Simulation summary

Q: What does SevenNet-l3i5+D3(BJ) (machine-learned potential) give for La₄ZrSi₂O₁₂ in #148 (biaxially strained by -1.6% in the (0001) plane)?
A: The strain energy is 5.780 meV/atom and the mean in-plane stress (negative in compression) is -4.939 GPa.

Task: estimate the DFT-r2SCAN result for Cs2O in Pnnm.
Answer: E − E(R3̄m) 58.08 meV/atom

Task: estimate the DFT-PBE result for cubic antiperovskite Ni₃ZnN.
Answer: calculated density 7.953 g/cc, average nearest-neighbor distance ⟨dNN⟩ 2.038 Å, a-axis length 3.764 Å and mean N-site bond distance (CN = 6) 1.882 Å
In the lab, it shows a = 3.756 Å (powder).

Q: What does DFT-PBEsol give for antifluorite K2O in Fm-3m (-0.8% uniaxial strain along [111])?
A: The volume is 21 Å3/atom.
As measured, unstrained K2O (Fm-3m) has a volume of 22.22 Å³/atom (diffraction).

Q: What does DFT-PBEsol give for InGaAlSb3 in Cm?
A: The formation energy from the elements is -0.1 eV atom⁻¹.

Q: What does DFT-PBEsol give for WHf₂SiO₈ in #44?
A: The formation energy from the elements is -2.8 eV atom⁻¹.

Q: What does DFT-PBE give for cubic GaSb (remark: without LO-TO splitting)?
A: The maximum zone-center phonon frequency (no LO-TO splitting) is 210 cm-1.
Measurements on GaSb (F-43m) find a highest zone-centre phonon of 226 cm⁻¹ (by Raman scattering, on a bulk sample).

Q: What does DFT-PBE give for a two-dimensional structure of In₂SeS?
A: The computed Eg is 1.6 eV.

Q: What does DFT-r2SCAN give for Au10InBi in C2 (remark: doubtful: it includes the strain energy of another functional's geometry)?
A: The formation energy from the elements is 0.0 eV atom⁻¹.

Task: estimate the PET-OMat-S (machine-learned potential) result for wolframite-type FeWO₄ (uniaxially strained by +2% along [001], zero transverse strain).
Answer: strain energy 3.496 meV/atom and uniaxial stress σ (positive in tension) 4.647 GPa

Task: estimate the HSE06@PBE result for α-GeS (biaxially strained by +2.4% in the (100) plane).
Answer: computed Eg 2.0 eV
In experiments on unstrained GeS (Pnma), the band gap is 1.8 eV (300 K).

Task: estimate the DFT (LDA) result for GaAs in #216 (in the unit cell of GaP).
Answer: computed Eg 1.1 eV
Measurements on unstrained GaAs (F-43m) find a band gap of 1.43 eV (bulk).

Q: What does DFT-PBE give for ScYAl₂O₆ in #164 (pressure: 5 GPa)?
A: The computed Eg is 4.0 eV.

Q: What does MS2 give for cubic SrTiO₃ in #221 (+2.4% biaxial (110) strain at constant perpendicular cell length)?
A: The strain energy is 16.93 meV/atom and the mean in-plane stress (negative in compression) is 9.524 GPa.

Task: estimate the SCAN result for Rb2SnAs2 in Ibam (on the lattice of Cs2SnAs2).
Answer: electron effective mass 0.18 m0

Q: What does RPBE give for LiMnO₂ in #70 (-2.25% biaxial (001) strain at constant perpendicular cell length)?
A: The maximum spin magnetic moment on a single atom is 3.337 μ_B.
In the lab, LiMnO2 (Pmmn) shows an ordered moment of 3.69 μB (for Mn, at 11 K, by neutron diffraction, on a powder).

Task: estimate the PET-MAD-S 1.6 (machine-learned potential) result for SrCa₃Zn₂As₄ in #38 (remark: without LO-TO splitting).
Answer: maximum zone-center phonon frequency (no LO-TO splitting) 335 cm-1

Task: estimate the WC result for a two-dimensional structure of WMoS₄ (uniaxial Δa/a0 = -1%, with a the shortest lattice vector).
Answer: computed Eg 1.8 eV

Q: What does DFT-PBEsol give for magnetite (Fe₃O₄) in #227 (biaxially strained by -1.6% in the (001) plane)?
A: The volume is 10 Å3/atom.
Experimentally, unstrained Fe3O4 (Fd-3m) has a volume of 10.53 Å³/atom (8 K, diffraction).

Task: estimate the DFT-r2SCAN result for BaPbHf₂O₆ in #25 (remark: doubtful).
Answer: orientationally averaged effective hole mass (harmonic average) 1.553 m0

Q: What does PBE+D3 give for CdZnO₂ in #156 (biaxially strained by +2% in the (0001) plane) (remark: without LO-TO splitting)?
A: The maximum zone-center phonon frequency (no LO-TO splitting) is 501 cm-1.

Task: estimate the DFT-PBE result for Sr₂TiZrO₆ in #123.
Answer: calculated density 5.099 g/cc, average nearest-neighbor distance ⟨dNN⟩ 2.164 Å, a-axis length 5.721 Å, unit-cell parameter c 4.082 Å and mean Sr-site bond distance (CN = 12) 2.870 Å

Q: What does DFT-PBE give for Na6STeCl2 in C2?
A: The calculated density is 2.109 g/cc, the average nearest-neighbor distance ⟨dNN⟩ is 2.736 Å, the a-axis length is 7.598 Å, the b-axis lattice constant is 7.143 Å, the unit-cell parameter c is 10.72 Å and the β (conventional cell) is 93.96 degrees.

Q: What does PET-OMat-S+D3(BJ) (machine-learned potential) give for InAs in #186 (in the unit cell of InSb) (remark: without LO-TO splitting)?
A: The maximum zone-center phonon frequency (no LO-TO splitting) is 157 cm-1.
In the lab, unstrained InAs (zinc blende, F-43m) shows a highest zone-centre phonon of 218.7 cm⁻¹ (300 K, micro-Raman backscattering).